DFT results

| Crystal | Space group | Case | experiment | Method | Remark | Result |
|---|---|---|---|---|---|---|
| orthorhombic Mg2SiO4 | Pbam | - | Mg2SiO4 (forsterite, olivine, Pnma): band gap = 8.8 eV (approximate) | HSE06@PBE | - | calculated band gap Eg 6.58 eV |
| monoclinic KH2PO3S | Cm | +1% biaxial strain in the (010) plane | - | DFT (PBEsol) | - | longest center-to-vertex distance in the P coordination polyhedron 1.583 Å; strain perpendicular to the (010) plane -0.570 % |
| trigonal CoCl2 | P-3m1 | - | CoCl2 (rhombohedral, R-3m): ordered moment = 3.1 μB (for Co, neutron diffraction) | rev-vdW-DF2 | - | max. atomic spin moment ms 2.479 Bohr magnetons |
| FeCo3 | P4/mmm | -1% biaxial strain in the (001) plane | - | DFT (PBEsol) | - | average volume per atom 10.5 Å³/atom |
| SiSe2 | I-42d | - | - | PBE0@PBE | - | calculated direct band gap 4.207 eV |
| tetragonal MgZnTe2 | P-4m2 | - | - | DFT-LDA | - | εs 9.6 |
| YNi2Ge2 | I4/mmm | - | - | WC | - | near-Fermi-level density of states (DOS, window half-width ≈ 0.2 eV) 0.677 states/eV per atom |
| orthorhombic Ag5NiSn2 | Pmm2 | - | - | DFT (PBEsol) | without LO-TO splitting | ω_max(Γ) 181 1/cm |
| cubic TiC | - | +2% biaxial strain in the (111) plane | unstrained TiC (Fm-3m): volume = 10.13 Å³/atom (diffraction) | DFT (PBEsol) | - | average volume per atom 10.2 Å³/atom |
| Ga4TeSe3 | P3m1 | +2.4% uniaxial strain along [11-20] | - | PBE+D3(BJ) | - | effective mass of electrons 0.07 m₀ |
| cubic MnCoAgSn | F-43m | +1.6% uniaxial strain along [111], other dimensions held | - | SevenNet-l3i5 (machine-learned potential) | - | strain-induced change in total energy 1.795 meV atom⁻¹; uniaxial stress (+ tensile, − compressive) 2.215 GPa |
| monoclinic Ta3VO8 | P2/m | -2% biaxial strain in the (001) plane | - | r2SCAN meta-GGA | - | total magnetic moment per atom 0.25 Bohr magnetons per atom |
| cubic KNbCl6 | F-43m | +2.4% biaxial strain in the (001) plane, other dimensions held | - | PBE+D3(BJ) | - | avg. NN distance rNN 2.512 Å; shortest bond length from K to its first coordination sphere 3.511 Å; longest center-to-vertex distance in the K coordination polyhedron 3.554 Å |
| orthorhombic MgCdSn2O6 | Pmn21 | -1.5% biaxial strain in the (001) plane | - | DFT (PBEsol) | doubtful | hole effective mass (harmonic mean over directions) 2.402 m₀ |
| PbGeSiO6 | P2 | - | - | DFT (PBE) | - | average volume per atom 18.1 Å³/atom |
| orthorhombic K2Sr3La2O7 | Immm | - | - | PET-OMAD-S (machine-learned potential) | - | average volume per atom 18.1 Å³/atom |
| rutile SnO2 | P42/mnm | - | electron mass = 0.3 m_e (density-of-states) | DFT (PBE) | - | effective mass of electrons 0.17 m₀ |
| rhombohedral CoCu2Al2 | R3m | +2% biaxial strain in the (0001) plane | - | MS2 | - | total magnetic moment per atom 0.32 Bohr magnetons per atom |
| trigonal Cd4Zn2S3Se3 | P3m1 | - | - | DFT (PBEsol) | without LO-TO splitting | ω_max(Γ) 302 1/cm |
| Na2PbClF6 | Fm-3m | - | - | TPSS | - | near-Fermi-level density of states (DOS, window half-width ≈ 0.2 eV) 0.824 states/eV per atom |
| rhombohedral SnSi6Ge7 | R3 | +1.6% biaxial strain in the (0001) plane | - | PBE0@PBE | - | calculated band gap Eg 1.44 eV |
| HgSnSe3 | P3m1 | +3.6% uniaxial strain along [11-20] | - | PBEsol+D3(BJ) | - | calculated band gap Eg 0.00 eV |
| orthorhombic BaSrZr2O6 | Pmm2 | - | - | SevenNet-0 (machine-learned potential) | - | average volume per atom 15.1 Å³/atom |
| La2CdTiO6 | Fm-3m | - | - | DFT (PBE) | doubtful | hole effective mass (harmonic mean over directions) 0.677 m₀ |